Calculated properties

According to MACE-MPA-0 (machine-learned potential), SrY<sub>4</sub>Rh<sub>5</sub> (#123) has a second-order elastic constant C<sub>44</sub> of 31.74 GPa, a ν (Hill average) of 0.330, a polycrystalline P-wave velocity of 4.271 km/s, a S-wave velocity of the polycrystalline material of 2.152 km/s and a θ<sub>D</sub> from the mean sound velocity of 260.4 K. At the PBEsol level, a (110)-oriented surface of Rh<sub>8</sub>Pt (#139) (11.4 Å thick film) shows a density of states within about 0.2 eV of the Fermi energy of 1.482 states/eV per atom. When CoPd (Fm-3m) is measured, the saturation moment per atom is 1.16 μB (extrapolated to 0 K and infinite field, magnetic induction). At the r2SCAN level, CoPd (#164) shows a magnetic moment of 1.11 Bohr magnetons per atom. According to r²SCAN+D3(BJ), a 2D sheet of Mo<sub>2</sub>S<sub>2</sub>SeTe (#6) (2-layer-thick film) has a cleavage energy of 0.48 J m⁻². According to TM, Li on the Sc site (Li<sub>Sc</sub>) in rocksalt scandium monosulphide (#225) (dopant: Li, 25%) has a density of states within about 0.4 eV of the Fermi energy of 0.279 states/eV per atom. At the PBEsol+D3(BJ) level, BAl<sub>3</sub>Sb<sub>2</sub>As<sub>2</sub> (#35) shows a density of states within about 0.4 eV of the Fermi energy of 0.054 states/eV per atom. At the r2SCAN level, Ba2AuSe (Cmcm) shows a density of states within about 0.2 eV of the Fermi energy of 0.613 states/eV per atom. According to OFR2, Ba substituting for K in K2TcF6 (P-3) (1 in 6) (remark: doubtful: the average over energy may be far from the value at the Fermi level itself, and can even change the other way) has a density of states within about 0.4 eV of the Fermi energy of 0.921 states/eV per atom. At the r²SCAN+D3(BJ)-ATM level, S on the B site (S<sub>B</sub>) in Ti<sub>4</sub>BN<sub>2</sub> (#63) (1/6 substitution) shows a density of states within about 0.4 eV of the Fermi energy of 0.402 states/eV per atom. At the r2SCAN level, Cd2Hg3Zn2Te7 (Cm) shows a lattice parameter a of 7.874 Å, a lattice constant b of 4.545 Å and a cell parameter along the c axis of 26.25 Å. According to MACE-MPA-0 (machine-learned potential), Co<sub>2</sub>Pd<sub>2</sub>Ni<sub>3</sub> (#160) has an isotropic shear modulus μ (Hill approximation) of 79.19 GPa, a Young's modulus (Voigt–Reuss–Hill average) of 208.7 GPa, a second-order elastic constant C<sub>11</sub> of 323.6 GPa, a second-order elastic constant C<sub>12</sub> of 145.3 GPa, a second-order elastic constant C<sub>13</sub> of 111.3 GPa and a second-order elastic constant C<sub>33</sub> of 337.0 GPa. According to HISS, a (001)-oriented slab of Au<sub>4</sub>Cu<sub>2</sub>Zn<sub>3</sub> (thickness ≈ 12 Å, indices referred to the ordered cell, Ag substituted for the outermost Au) has a density of states within about 0.2 eV of the Fermi energy of 0.220 states/eV per atom. At the r2SCAN level, Te substituting for Se (site 3 of 3) in NbMo3S2Se6 (P-6m2) (1 in 18) shows a density of states within about 0.4 eV of the Fermi energy of 0.191 states/eV per atom. According to HSE06, P substituting for Se (4-fold site) in Mo6BiSe8 (R-3) (1 in 16) (remark: doubtful: the cells may differ in a second way, such as a distortion that only some of them made, so their differences needn't come from the stated change) has a density of states within about 0.4 eV of the Fermi energy of 0.329 states/eV per atom. At the optB88-vdW level, TaTi5In2 (I4/mmm) shows a density of states within about 0.4 eV of the Fermi energy of 1.328 states/eV per atom. At the r2SCAN level, NbRh (#51) shows a density of states within about 0.4 eV of the Fermi energy of 0.851 states/eV per atom. At the HSEsol level, a (100)-oriented surface of Sn<sub>2</sub>MnTe<sub>4</sub> (#12) (13.5 Å thick film) shows a calculated energy band gap of 0.00 eV. In experiments on bulk LaOBr (P4/nmm), the optical gap is 5.35 eV (powder, diffuse reflectance edge). According to r2SCAN, a (101)-oriented surface of lanthanum oxide bromide (LaOBr) (#129) (14.3 Å thick film) (remark: doubtful: two programs disagree under PBEsol) has a calculated energy band gap of 3.79 eV. According to PBEsol, Li substituting for Ag (next to 10 Ag and 2 Pt) in PtAg8 (I4/mmm) (1 in 24) has a density of states within about 0.4 eV of the Fermi energy of 0.242 states/eV per atom. At the HSE06 level, the (0001) surface of Cu3Al (P63/mmc) (8.4 Å film) shows a WF of 4.75 eV. According to LDA, a neutral Ti-on-Ru antisite in Ti6RuCu5 (P4mm) (48-atom cell, from the pure elements) (remark: doubtful: it includes the strain energy of another functional's geometry) has a formation energy of 0.65 eV. At the AM05 level, Cd on the Ag site (Cd<sub>Ag</sub>) (next to 6 Ag and 6 Pd) in Pd<sub>4</sub>Ag<sub>5</sub> (#139) (1/15 substitution) (remark: doubtful: it includes the strain energy of another functional's geometry) shows a ΔE<sub>sub</sub> of -0.79 eV. At the mBEEF level, a neutral W vacancy (V<sub>W</sub>) (site 3 of 3) in NbW<sub>3</sub>SSe<sub>7</sub> (#6) (24-atom supercell, elemental reference states) (remark: doubtful: it includes the strain energy of another functional's geometry) shows a formation energy of 4.47 eV. At the MACE-MPA-0 (machine-learned potential) level, Cu<sub>2</sub>Ni<sub>3</sub>Pd<sub>2</sub> (#8) shows a S-wave velocity of the polycrystalline material of 2.536 km/s and a θ<sub>D</sub> from the mean sound velocity of 363.6 K.